{"formula": "trigonal Al6Se5S", "sg": "P3m1, #156", "xc": "GLLB-SC", "hole effective mass (harmonic mean over directions) [m_0]": 0.707}
{"formula": "FePt3", "sg": "I4/mmm", "case": "+1.5% biaxial strain in the (001) plane, other dimensions held", "xc": "HSE12s", "magnetic moment per atom [μB/atom]": 1.25, "experiment": "unstrained Fe0.25Pt0.75 (alloy, Fm-3m): saturation moment per atom = 0.94 μB (4.2 K, magnetization)"}
{"formula": "orthorhombic Sr2CuF6", "sg": "Cmce, #64", "xc": "DFT (r2SCAN)", "highest spin moment of any atom [Bohr magnetons]": 0.754}
{"formula": "orthorhombic RuRh4Ni", "sg": "Amm2, #38", "xc": "SevenNet-l3i5 (machine-learned potential)", "remark": "without LO-TO splitting", "highest Γ-point phonon frequency [1/cm]": 243}
{"formula": "monoclinic Lu2Cr2C3", "sg": "C2/m, #12", "xc": "DFT (r2SCAN)", "lattice constant a [angstrom]": 10.44, "b-axis lattice constant [angstrom]": 3.270, "cell parameter along the c axis [angstrom]": 5.436, "volumetric mass density [g/cm^3]": 9.147, "mean NN distance [angstrom]": 2.047, "conventional unit-cell parameter β [degrees]": 106.5}
{"formula": "tetragonal HfPdCu", "sg": "I4mm, #107", "xc": "r2SCAN+rVV10", "ΔE_f [eV/atom]": -0.55}
{"formula": "ZrNi2Si2", "sg": "I4/mmm", "case": "+1% biaxial strain in the (001) plane", "xc": "hybrid DFT (HSE06)", "D(E) averaged from about 0.2 eV below to about 0.2 eV above E_F [states/eV per atom]": 0.347, "energy relative to the unstrained structure [meV atom⁻¹]": 1.654, "mean biaxial stress (tension positive) [GPa]": 2.062}
{"formula": "tetragonal YFe2Ge2", "sg": "I4/mmm, #139", "xc": "DFT (PBEsol)", "volume [Å3/atom]": 15.5}